UNp3N4 [I4/mmm]; DFT-HSE06; calculated band gap 0.00 eV
orthorhombic ZnFeF4 [Cmmm, no. 65]; r²SCAN+U; mean Bader charge (Zn) 1.53 e; mean Bader charge (Fe) 1.61 e; mean Bader charge (F) -0.79 e
Y4SiSbTe2 [P2/m]; r²SCAN+rVV10; states at the Fermi level per eV per atom of its element (Y 4d) 0.43; states at the Fermi level per eV per atom of its element (Si 3p) 0.078; states at the Fermi level per eV per atom of its element (Sb 5s) 0.002; states at the Fermi level per eV per atom of its element (Sb 5p) 0.066; states at the Fermi level per eV per atom of its element (Te 5s) 0.002; states at the Fermi level per eV per atom of its element (Te 5p) 0.059
monoclinic Bi2CoTiO6 [P21/c, no. 14]; r²SCAN+U; Neel temperature 7.6 K; mean field temperature 11 K; Curie Weiss temperature -9.5 K; magnon bandwidth 2.1 meV; fastest magnon speed 1.4 km/s; slowest magnon speed 1.1 km/s
triclinic Co2Ni2Pt7 [P-1, no. 2]; DFT-r2SCAN; quadrupole coupling size (Ni) 11.4 MHz; highest NQR line (Ni) 5.81 MHz
Cs2Cu(CO3)2 [C2/m]; DFT-r2SCAN; nearest neighbours (C–O) 1.25 Å; nearest neighbours (Cu–O) 1.94 Å; nearest neighbours (Cs–O) 3.02 Å
rhombohedral CsGeBr3 [R3m, no. 160]; r²SCAN+rVV10; band centre from the valence band top (filled shells, Br 4p) -3.33 eV
orthorhombic ordered ScIn1.5Ga1.5 [Pmmm, no. 47]; DFT-r2SCAN; resistivity times mean free path along worst axis 14.3 ×10⁻¹⁶ Ω m²
tetragonal TiAg4Zn5 [P4/mmm, no. 123]; DFT-r2SCAN; plasma frequency 6.28 eV; rms Fermi velocity 8.77 ×10⁵ m/s; resistivity times mean free path 11.6 ×10⁻¹⁶ Ω m²; lowest plasma frequency 5.80 eV; highest plasma frequency 6.51 eV; resistivity times mean free path along best axis 10.8 ×10⁻¹⁶ Ω m²
cubic Ni21InB20 [Pm-3m, no. 221]; DFT-r2SCAN (remark: metallic, and in good metals electrons carry most of the heat); bulk over shear modulus 2.23; longitudinal sound speed 7.12 km/s; transverse sound speed 3.77 km/s; mean sound speed 4.22 km/s; Debye temperature 614 K; minimum lattice thermal conductivity 1.9 W/(m K)
Y3Mg3Ir2Pd [P-62m]; DFT-r2SCAN; elastic constant (C11) 129 GPa; elastic constant (C12) 66.9 GPa; elastic constant (C13) 76.7 GPa; elastic constant (C33) 123 GPa; elastic constant (C44) 44.6 GPa
Ca2CoSi [R3m]; r²SCAN+rVV10; volume 25.6 Å³/atom
C9H16N3O2P [P21]; r²SCAN+rVV10; energy above hull 236 meV/atom; cohesive energy 4.43 eV/atom; density 1.49 g/cm³
monoclinic Ta4Nb3Mo4 [C2/m, no. 12]; DFT-r2SCAN; unscreened plasma energy of free electrons 5.95 eV; least unscreened plasma energy over polarisations 5.62 eV; lowest plasmon 10.63 eV; plasmonic quality −ε1/ε2 at 633 nm 0.16; sunlight absorbed by an opaque piece 33 %; daylight through a 10 nm film 18 %
C5H3N3OS [C2/c]; r²SCAN+rVV10; calculated least direct gap 2.84 eV
orthorhombic C [Fmmm, no. 69]; r²SCAN+rVV10; volume 8.8 Å³/atom [lab value: volume 8.74 Å³/atom (diffraction)]
tetragonal Ru2NbSn [I4/mmm, no. 139]; DFT-r2SCAN; unscreened plasma energy of free electrons 4.01 eV; least unscreened plasma energy over polarisations 2.10 eV; lowest plasmon 20.83 eV; sunlight absorbed by an opaque piece 45 %; daylight through a 10 nm film 11 %; width of hyperbolic range 0.49 eV
BaPd3Si2 [C2/m]; DFT-r2SCAN; elastic constant (C46) -0.1 GPa
monoclinic SrCuCrTe3 [P21/m, no. 11]; r²SCAN+rVV10; mean spins with what they induce (Cr) 3 μB
rhombohedral Sr2Au6Al3 [R-3c, no. 167]; DFT-r2SCAN; mean interband ε2 from 800 to 2500 nm 46
monoclinic AgN2HO6 [C2/c, no. 15]; r²SCAN+rVV10; distance to the next valence band 0.17 eV
tetragonal Hf5MoZn4 [P4/mmm, no. 123]; DFT-r2SCAN; plasma frequency 3.12 eV; rms Fermi velocity 4.03 ×10⁵ m/s; resistivity times mean free path 21.6 ×10⁻¹⁶ Ω m²; lowest plasma frequency 1.78 eV; highest plasma frequency 3.61 eV; resistivity times mean free path along best axis 16.3 ×10⁻¹⁶ Ω m²
AuAlS2 [P2/c]; DFT-r2SCAN; mean Bader basin volume (Au) 23.8 Å³; mean Bader basin volume (Al) 4.6 Å³; mean Bader basin volume (S) 23.4 Å³
monoclinic CsCaTiBr6 [C2, no. 5]; r²SCAN+U+rVV10; field gradient Vzz (Cs) -5.46 ×10²¹ V/m²; field gradient's asymmetry (Cs) 0.06; quadrupole coupling size (Cs) 0.453 MHz; highest NQR line (Cs) 0.097 MHz; field gradient Vzz (Ca) 0.71 ×10²¹ V/m²; field gradient's asymmetry (Ca) 0.17
monoclinic Y2WCoSi2C [Cm, no. 8]; DFT-r2SCAN; mean Bader charge (Y) 1.71 e; mean Bader charge (W) 0.23 e; mean Bader charge (Co) -0.31 e; mean Bader charge (Si) -0.88 e; mean Bader charge (C) -1.59 e
Y3Ir2In4 [P-6]; DFT-r2SCAN; states at Fermi level with spin-orbit coupling 0.57 per eV per atom
tetragonal Rh2CuInB [P4/mmm, no. 123]; DFT-r2SCAN; field gradient Vzz (In) -8.06 ×10²¹ V/m²; field gradient's asymmetry (In) 0.00; quadrupole coupling size (In) 150 MHz; highest NQR line (In) 25.1 MHz; field gradient Vzz (B) 0.73 ×10²¹ V/m²; field gradient's asymmetry (B) 0.00
ThAsSe [P4/nmm]; DFT-r2SCAN; resistivity times mean free path along worst axis 130 ×10⁻¹⁶ Ω m²
triclinic C16H14F2N2O2 [P-1, no. 2]; r²SCAN+rVV10; formation energy -0.28 eV/atom
triclinic V3Sb(PO4)6 [P1, no. 1]; DFT-HSE06; calculated least direct gap 1.85 eV; calculated band gap with spin-orbit coupling 1.83 eV
CoZr4S8 [C2/m]; DFT-r2SCAN; log moment slope with log volume 0.47; hydrostatic bulk modulus 58.2 GPa
Ag3Zn4 [Immm]; DFT-r2SCAN; permittivity at 633 nm (ε1) -16; permittivity at 633 nm (ε2) 14